When NbO2 (I41/a) is measured, the volume is 11.59 Å³/atom (diffraction). With optB86b-vdW, we obtain for NbO<sub>2</sub> (space group P2<sub>1</sub>/c, #14) a volume of 12 Å³ per atom.
Calculations on delafossite InCuO<sub>2</sub> (temperature: 300) with r²SCAN+U yield a lattice thermal conductivity along c at 300 K by the Boltzmann equation in r2SCAN+U of 38.21 W/(m K).
With DFT (r2SCAN), we obtain for the (010) face of TmFe4Si2 (space group Pnnm, #58) a surface energy of 2.1 J/m².
With hybrid DFT (HSE06), we obtain for CdCu<sub>2</sub>SiTeSe<sub>3</sub> (space group Cm, #8) a lattice thermal conductivity along a at 300 K by the Boltzmann equation in HSE06 of 3.24 W/(m K), a lattice thermal conductivity along b at 300 K by the Boltzmann equation in HSE06 of 3.23 W/(m K), a lattice thermal conductivity along c at 300 K by the Boltzmann equation in HSE06 of 2.90 W/(m K), a free path beyond which half of the heat is carried at 300 K by the Boltzmann equation in HSE06 of 131.0 nm, a mean lattice thermal conductivity with one isotope of each element at 300 K by the Boltzmann equation in HSE06 of 3.16 W/(m K) and a share of the heat-carrying phonons' scattering that is by four-phonon collisions at 300 K by the Boltzmann equation in HSE06 of 14.6 %.
Calculations on NiPaC<sub>2</sub> (space group P4/nmm, #129) with r²SCAN, Reuss's bound at 300 K yield a Reuss bulk modulus at 300 K by r2SCAN of 230.1 GPa.
Calculations on GaCu<sub>32</sub>Li<sub>16</sub>Ge<sub>3</sub>Si<sub>12</sub> (space group Fmmm, #69) with r²SCAN, from the optical spectrum yield a plasma energy of the free electrons of 6.02 eV.
Calculations on the (001) surface of LiSrO (space group P4/nmm) with DFT (r2SCAN) yield a surface energy of 0.6 J/m².
With DFT (r2SCAN), we obtain for CrAl<sub>2</sub>O<sub>6</sub> (space group P4<sub>2</sub>/mnm, #136) a volume of 9 Å³ per atom.
Calculations on TaGe<sub>2</sub>P<sub>4</sub> (space group R3m, #160) with r²SCAN+D4 yield a bulk modulus of 50 GPa.
Calculations on InCuBaS<sub>3</sub> (space group Cmcm, #63) with vdW-DF3-opt2 yield a calculated band gap of 0.4 eV.
Calculations on AlGaSb<sub>2</sub> (space group P-4m2, #115) (gap: HSE06, wavelength: 365, period: 100, width: 30, height: 150) with an index that was given by hand (remark: with an index that was given by hand) yield a wire-grid extinction ratio at 365 nm of 53.1 dB, a wire-grid transmittance at 365 nm of 59 %, a film's refractive index n at 365 nm of 3.84 and a film's extinction coefficient k at 365 nm of 2.60.
With DFT (r2SCAN), we obtain for Ti<sub>2</sub>Mg<sub>3</sub>LiB<sub>12</sub> (space group P6mm, #183) a volume of 9 Å³ per atom.
Calculations on AlSiAs (space group Pmn2<sub>1</sub>, #31) with DD-r²SCANH with spin-orbit coupling yield a calculated band gap of 1.6 eV.
Calculations on LuScBr4Cl2 (space group C2/m) (temperature: 300) with r²SCAN+rVV10 yield a lattice thermal conductivity along c at 300 K by the Boltzmann equation in r2SCAN of 1.44 W/(m K).
With phonons alone in r²SCAN, at 300 K, we obtain for NbMoCN (space group Pmm2) a mean free path of electrons at 300 K of 26.6 nm.
With Boltzmann equation in r²SCAN, we obtain for GaZnSrSi<sub>5</sub>As<sub>2</sub> (space group P3m1, #156) a share of the lattice thermal conductivity that is tunnelling between modes at 300 K by the Boltzmann equation in r2SCAN of 2.79 % and a mean width of the phonons, as a share of their frequency, in r2SCAN at 300 K of 1.2 %.
Calculations on a (001)-oriented Cs<sub>5</sub>TlSc<sub>2</sub>B<sub>4</sub>O<sub>12</sub> surface (space group P-1, #2) with DFT (r2SCAN) yield an ionization potential of 4.8 eV.
Calculations on a (01-15)-oriented Sr<sub>4</sub>ONH<sub>2</sub> surface (space group R-3m, #166) with r²SCAN+rVV10 yield a surface energy of 0.4 J/m².
With optB86b-vdW, we obtain for PbS3 (space group P21/m) a volume of 25 Å³ per atom.
With strained cells' stresses (r²SCAN), we obtain for Al<sub>3</sub>GaAs<sub>4</sub> (space group P-43m, #215) a longitudinal modulus, as AMSET was given it of 136 GPa.
With DFT (PBEsol), we obtain for the (130) surface of Y5GeS4 (space group I4/m) a work function of 2.8 eV.
With r²SCAN+rVV10, we obtain for CdPb<sub>3</sub>Te<sub>4</sub> (space group Pm-3m, #221) an energy of formation of -0.4 eV per atom.
Calculations on InGaS2 (space group R3m) with r²SCAN+rVV10 yield a shear modulus of 20 GPa and a Young's modulus of 49 GPa.
Calculations on the (102) surface of ReTcB4 (space group Pmma) with DFT (r2SCAN) yield a surface energy of 3.7 J/m².